HgTe (F-43m, #216) by PBEsol0 → calculated smallest direct gap 0.505 eV [expt.: band gap = 0 eV (a semimetal, at an unstated temperature)]